Computed values

Measurements on unstrained LiIO3 (P63) find a band gap of 4.37 eV (room-temperature experimental gap). Calculations on LiIO3 in #173 (uniaxially strained by +3% along [0001], zero transverse strain) with LDA yield a calculated energy band gap of 2.68 eV.

Calculations on ZrAgSiAs in P4/nmm with GGA-PBEsol yield a ΔEf of -0.58 eV/atom.

When Al2Se3 (α) is measured, the band gap is 3.1 eV. Calculations on Al2Se3 in R-3c with HSE06@PBE yield a calculated energy band gap of 2.17 eV.

Calculations on Mg2CuGe in #216 with r²SCAN yield a N(E) within ~0.2 eV of EF of 0.404 states/eV per atom and an average band velocity magnitude at EF of 9.437 10⁵ m/s.

Calculations on ordered Sn0.5Ge0.5 in #51 (+0.8% strain applied along the [100] axis) with GGA-PBE (remark: doubtful) yield a N(E) within ~0.2 eV of EF of 0.092 states/eV per atom.

When NbNO (P21/c) is measured, the band gap is 2.1 eV (film). Calculations on NbNO in #109 with PBE0@PBE yield a calculated minimum direct energy gap of 3.436 eV.

In the lab, BiSe (P-3m1) shows a = 5.99 Å (298 K) and a density of 8.4 g/cm³ (hexagonal). Calculations on nevskite (BiSe) in P-3m1 with r2SCAN+D3(BJ) yield a lattice constant a of 4.214 Å, a c-axis lattice parameter of 23.38 Å, a D_calc of 7.980 g/cc, a nearest-neighbor distance averaged over all atoms of 2.923 Å, a smallest first-neighbour distance of selenium of 2.859 Å and a longest Se–X distance (X = first-shell neighbor) of 3.095 Å.

With r²SCAN, we obtain for ScBi2FeO6 in R3 (+2% biaxial strain in the (0001) plane) (remark: not the ground state) a net spin moment of 0.50 μ_B/atom.

Calculations on CoAgCu in P3m1 with GGA-PBEsol yield a mean atomic volume of 13.0 A^3/atom.

With WC, we obtain for SiO2 in I41/amd a ΔE relative to I-42d of 23.88 meV atom⁻¹.

Calculations on Ca2Mg2OF6 in #59 ((001) biaxial strain, ε = +1%) with PBE+D3(BJ) (remark: doubtful) yield a directional harmonic mean hole mass ⟨1/mh*⟩⁻¹ of 9.181 m₀.

With GGA-PBE, we obtain for Li2Al2Se3Te in #5 a ΔEf of -0.99 eV/atom.

With rigid-ion Morse (force field), we obtain for ZnSiO3 in R32 (remark: without LO-TO splitting) a highest-frequency Γ mode without LO–TO splitting of 920 cm^-1.

Calculations on ordered W0.5Mo0.5O3 in #4 ((001) biaxial strain, ε = +1%) with GGA-PBEsol (remark: doubtful) yield a directional harmonic mean hole mass ⟨1/mh*⟩⁻¹ of 1.861 m₀.

Calculations on ordered Ti0.5Hf0.5Si in #47 with GGA-PBEsol yield a mean atomic volume of 15.5 A^3/atom.

With MACE-MPA-0 (machine-learned potential), we obtain for Ti4CN3 in #164 an elastic tensor component C44 of 121.6 GPa.

Calculations on PtSeTe in P3m1 with r2SCAN+rVV10 yield a mean atomic volume of 22.7 A^3/atom.

With GGA-PBEsol, we obtain for Al2PAs in R3m (-0.5% biaxial strain in the (0001) plane) a calculated energy band gap of 1.21 eV.

Measurements on Au (Fm-3m) find a C44 of 40 GPa (single crystal), a Poisson's ratio of 0.42 (hard drawn), a longitudinal speed of sound of 3.24 km/s (approximate), a transverse speed of sound of 1.2 km/s (approximate) and a Debye temperature of 165 K (compiled low-temperature limit). Calculations on Au in Fm-3m with GGA-PBEsol yield an elastic tensor component C44 of 35.77 GPa, a ν_VRH of 0.435, a vL (polycrystal) of 3.296 km/s, a transverse wave speed cT in a polycrystalline solid of 1.119 km/s and a Debye temperature from elastic wave velocities of 147.4 K.

Calculations on Cu3O2Se in P-6m2 with MACE-MPA-0 (machine-learned potential) (remark: without LO-TO splitting) yield a highest-frequency Γ mode without LO–TO splitting of 429 cm^-1.

With rVV10, we obtain for SnTiS2Se2 in #156 ((0001)-plane biaxial strain: +1%, cell clamped out of plane) a nearest-neighbor distance averaged over all atoms of 2.598 Å, a smallest first-neighbour distance of titanium of 2.481 Å and a longest Ti–X distance (X = first-shell neighbor) of 2.652 Å.

With optB88-vdW, we obtain for VCoB2 in I-4m2 a calculated energy band gap of 0.00 eV.

With GGA-PBEsol, we obtain for ordered Mg0.5Zn0.5Se in #115 a directional harmonic mean hole mass ⟨1/mh*⟩⁻¹ of 0.334 m₀.

Calculations on W2MoReS8 in #187 (under 1.5 GPa pressure) with rev-vdW-DF2 yield a N(E) within ~0.4 eV of EF of 0.292 states/eV per atom.